DFT results

Q: What does DFT (r2SCAN) give for the Mn-Fe-Ni compound MnFe$_3$Ni$_{12}$ in P4/mmm (+1.6% biaxial strain parallel to (001))?
A: The net moment is 1.34 μB per atom.

Task: estimate the GFN1-xTB (tight binding) result for GeSiC$_2$ in P$\bar{4}$m2.
Answer: hole mass (harmonic mean over directions) 0.654 m_e

Task: estimate the MACE-MPA-0+D3(BJ) (machine-learned potential) result for In2NP in P-6m2.
Answer: volume 19.9 Å³ per atom

Task: estimate the revPBE result for MgGe$_3$O$_4$ in Amm2.
Answer: hole mass (harmonic mean over directions) 1.408 m_e

Q: What does DFT-LDA give for ε-titanium monoxide?
A: The energy relative to the C2/m structure is -68.63 meV/atom.

Q: What does DFT (PBEsol) give for CSi$_2$N$_4$ in P2$_1$/m (-1% uniaxial strain parallel to [010])?
A: The energy relative to the unstrained cell is 1.406 meV/atom and the uniaxial stress, positive in tension is -5.048 GPa.

Q: What does DFT (PBE) give for TiSiC$_2$ in P3m1 (-1% uniaxial strain parallel to [0001]) (remark: without LO-TO splitting)?
A: The top optical phonon is 799 cm⁻¹.

Task: estimate the PET-OMAD-S (machine-learned potential) result for Si$_6$C$_5$Ge in Cm (-4.5% biaxial strain parallel to (010)).
Answer: volume 11.0 Å³ per atom

Q: What does DFT (r2SCAN) give for Ag2CuSn in P3m1 (at 8 GPa)?
A: The lattice constant a is 2.980 Å, the lattice constant c is 26.27 Å, the density is 9.812 g/cm³ and the mean distance to the nearest neighbour is 2.695 Å.

Q: What does PET-OMat-S (machine-learned potential) give for Be$_3$CoO$_4$ (beryllium cobalt oxide) in I$\bar{4}$2m?
A: The elastic constant C44 is 129.6 GPa, the Poisson's ratio (Hill average) is 0.264, the longitudinal speed of sound in a polycrystal is 8.911 km/s, the transverse speed of sound in a polycrystal is 5.049 km/s and the elastic Debye temperature is 830.5 K.

Q: What does DFT (PBEsol) give for AlB2-type ScB2 in P6/mmm (-1% uniaxial strain along [1-100])?
A: The mean transverse strain is 0.127 %.

Task: estimate the HSE06@PBE result for Ge$_3$Si in P3m1.
Answer: calculated band gap 0.83 eV

Q: What does SevenNet-l3i5 (machine-learned potential) give for Pb$_2$TiSnO$_6$ (lead titanium tin oxide) in I4mm (+2% uniaxial strain parallel to [100])?
A: The volume is 13.6 Å³ per atom.

Task: estimate the DFT (PBEsol) result for Zn$_2$HfSnO$_6$ (zinc hafnium tin oxide) in R3 (+1.6% biaxial strain parallel to (10$\bar{1}$0)).
Answer: mean electron mass 0.28 electron masses

Q: What does DFT (PBE) give for Mg$_3$ZnO$_4$ (magnesium zinc oxide) in Pm$\bar{3}$m?
A: The static permittivity is 13.8.

Task: estimate the DFT (PBEsol) result for Na6CSe in P-6m2.
Answer: density 2.116 g/cm³, mean distance to the nearest neighbour 2.661 Å, lattice constant a 4.869 Å, lattice constant c 8.751 Å and mean distance from the Se site to its 11 nearest neighbours 3.161 Å

Task: estimate the DFT (PBEsol) result for ZnInPS in R3m (remark: without LO-TO splitting).
Answer: top optical phonon 342 cm⁻¹

Q: What does PET-OMat-S (machine-learned potential) give for ThRu2Ge2 in I4/mmm (-0.8% uniaxial strain along [110]) (remark: without LO-TO splitting)?
A: The top optical phonon is 282 cm⁻¹.

Q: What does MACE-MPA-0 (machine-learned potential) give for Cr$_2$WAlN$_4$ (chromium tungsten aluminum nitride) in P3m1 (remark: without LO-TO splitting)?
A: The top optical phonon is 581 cm⁻¹.

Q: What does MACE-MPA-0 (machine-learned potential) give for Zr$_2$TiNbC$_2$Si$_2$ in Pmm2 (+0.8% biaxial strain parallel to (010))?
A: The volume is 15.4 Å³ per atom.

Q: What does DFT (PBEsol) give for CdSn$_2$GeO$_4$ in Cm (remark: doubtful: it includes the strain energy of another functional's geometry)?
A: The energy of formation is -1.05 eV per atom.

Task: estimate the DFT (PBE) result for the Ni-Cu compound NiCu in I4$_1$/amd.
Answer: volume 11.4 Å³ per atom

Q: What does RPBE give for a two-dimensional structure of molybdenum disulphide (remark: without LO-TO splitting)?
A: The top optical phonon is 449 cm⁻¹.

Task: estimate the WC result for the Mn-Co-Ni-Al compound MnCo$_2$NiAl$_4$ in Cmmm (Cmmm ordered phase, 71% dissimilar pairs).
Answer: net moment 0.12 μB per atom

Q: What does DFT (PBE) give for Ta$_5$NbN$_6$ (tantalum niobium nitride) in Cm (-3% uniaxial strain parallel to [010])?
A: The lattice constant a is 10.54 Å, the lattice constant b is 5.671 Å, the lattice constant c is 5.270 Å, the density is 13.18 g/cm³, the mean distance to the nearest neighbour is 2.090 Å and the shortest distance from N to its first shell of neighbours is 2.057 Å.

Q: What does DFT (PBEsol) give for corundum-type In2O3 in R-3c?
A: The lattice constant a is 5.518 Å, the lattice constant c is 14.55 Å, the density is 7.210 g/cm³, the mean distance to the nearest neighbour is 2.133 Å, the shortest distance from O to its first shell of neighbours is 2.133 Å and the longest distance from O to its first shell of neighbours is 2.260 Å.
Experimentally, it has a = 5.483, c = 14.493 Å (powder XRD) and a density of 7.311 g/cm³ (hexagonal).

Task: estimate the WC result for Sn$_2$SSe in P4/mmm (+1.6% strain along [100], no Poisson relaxation) (remark: without LO-TO splitting).
Answer: top optical phonon 95 cm⁻¹

Task: estimate the DFT (PBE) result for YGaAl4N6 in Cm (+4.5% biaxial strain in the (100) plane).
Answer: hole mass (harmonic mean over directions) 1.331 m_e

Q: What does PET-OMat-S (machine-learned potential) give for Al7PAs6 in R3m (+2.4% uniaxial strain along [0001])?
A: The volume is 23.5 Å³ per atom.

Task: estimate the MACE-MPA-0 (machine-learned potential) result for CoAu2Ag in Pmm2 (+1% biaxial strain in the (001) plane).
Answer: energy relative to the unstrained cell 1.491 meV/atom and mean in-plane stress, positive in tension 1.446 GPa

Q: What does revPBE+D3(BJ) give for wurtzite boron phosphide in P6$_3$mc?
A: The volume is 11.1 Å³ per atom.
Experiment gives BP (F-43m) a volume of 11.68 Å³/atom (diffraction).

Task: estimate the SCAN result for 3C-silicon carbide (-0.5% uniaxial strain parallel to [001]) (remark: without LO-TO splitting).
Answer: top optical phonon 793 cm⁻¹
Experimentally, unstrained SiC (3C (zinc blende), F-43m) has a highest zone-centre phonon of 797.5 cm⁻¹ (292 K, FTIR reflectance).